Simulation summary

1. HfV2WO10 (#75), at 7.5 GPa: PET-MAD-S 1.6 (machine-learned potential) cell volume per atom 11.9 Å^3/atom
2. AuGaS2 (#122), on the lattice of AgGaS2: GGA-PBEsol power reflection coefficient at 589 nm 33.81 %, refractive index at 589 nm 3.309, extinction coefficient k at 589 nm 1.196, refractive index at 193 nm 2.045, extinction coefficient k at 193 nm 1.708
3. GeSe (#139): rev-vdW-DF2 power reflection coefficient at 589 nm 75.92 %, extinction coefficient k at 589 nm 6.705, refractive index at 193 nm 1.171, extinction coefficient k at 193 nm 1.254 [lab value: GeSe (Pnma): refractive index 4.25 (at 589 nm)]
4. YV2Ru3 (#123), at 9 GPa: r²SCAN length of lattice vector a 2.979 angstrom, lattice parameter c 10.03 angstrom, volumetric mass density 9.219 g cm⁻³, average nearest-neighbor distance ⟨dNN⟩ 2.588 angstrom, d_min(Ru–first shell) 2.484 angstrom, distance from Ru to its farthest first-shell neighbor 2.979 angstrom
5. In5Ga2P6As (#160): SevenNet-l3i5 (machine-learned potential) ΔEf -0.25 eV atom⁻¹
6. cubic CsPbBr3, +1% uniaxial strain along [110]: PET-MAD-S 1.6 (machine-learned potential) cell volume per atom 42.0 Å^3/atom [lab value: unstrained CsPbBr3 (Pm-3m): volume 40.45 Å³/atom (diffraction)]
7. AlN (Fm-3m), -3% uniaxial strain along [110], other dimensions held: DFT-LDA CBM effective mass 0.37 m_0
8. LiSn2Cl5 (#1), +2% biaxial strain in the (001) plane: r2SCAN-L (remark: doubtful) reciprocal of the direction-averaged inverse hole effective mass 1.246 m_0
9. ZrPd2Al (#194): PET-OMAD-S (machine-learned potential) lowest Γ-point phonon frequency excluding acoustic modes (imaginary reported as negative) 81.55 cm⁻¹
10. V3Te2Se2 (#12), spins ferromagnetic: GGA-PBEsol cell volume per atom 19.1 Å^3/atom
11. RuCu2Al3 (#164): SevenNet-l3i5 (machine-learned potential) bulk elastic modulus 149 GPa
12. Fe5Co6Pb (#71): r²SCAN ΔEf -0.04 eV atom⁻¹
13. SnC2N4 (#224): HSE06+BSE ground-state direct-exciton binding energy 1.775 eV, E_opt (first bright exciton) 4.011 eV, BSE refractive index at 589 nm 1.733
14. SrPb4Se4S (#71), -1% biaxial strain in the (100) plane: r²SCAN strain-induced change in total energy 1.888 meV/atom, mean in-plane stress σ∥ (positive = tensile) -1.008 GPa
15. WVO4 (I41md), +1.5% uniaxial strain along [100]: r²SCAN density of electronic states g(E) within roughly 0.4 eV on either side of the Fermi level 0.361 states/eV per atom, strain-induced change in total energy 3.301 meV/atom, uniaxial stress (tension positive) 6.928 GPa
16. Mg8Cu5AuGe2 (#12), at 8 GPa: HSE density of electronic states g(E) within roughly 0.4 eV on either side of the Fermi level 0.218 states/eV per atom
17. Cu2MnGa (#225), spins up-up-down-down: MS-B86bl (remark: doubtful) energy relative to the ferromagnetically initialized state 88.68 meV per Mn atom
18. CaPdS2O (#63), on the lattice of SrPdS2O: rVV10 density of electronic states g(E) within roughly 0.2 eV on either side of the Fermi level 0.459 states/eV per atom
19. ordered Cd0.25Zn0.75S0.75Se0.25 (#8): G0W0+BSE BSE refractive index at 589 nm 2.551
20. ordered Ga0.8Al0.2As0.6Sb0.4 (#44): r²SCAN CBM effective mass 0.05 m_0
21. ZnAl2SnO6 (#146), R3 order with 100% unlike pairs: HSE length of lattice vector a 5.021 angstrom, lattice parameter c 13.38 angstrom, volumetric mass density 5.698 g cm⁻³, average nearest-neighbor distance ⟨dNN⟩ 1.904 angstrom
22. Sr6Pt2Au (#162), -1.2% biaxial strain in the (0001) plane: MS-PBEl cell volume per atom 39.6 Å^3/atom
23. ordered TaSnS3.5Se0.5 (#156), at 2 GPa: TM calculated Eg 0.00 eV
24. Hf2Ti2SnS10 (#12), +0.8% biaxial strain in the (100) plane: r2SCAN+D3(BJ) cell volume per atom 21.4 Å^3/atom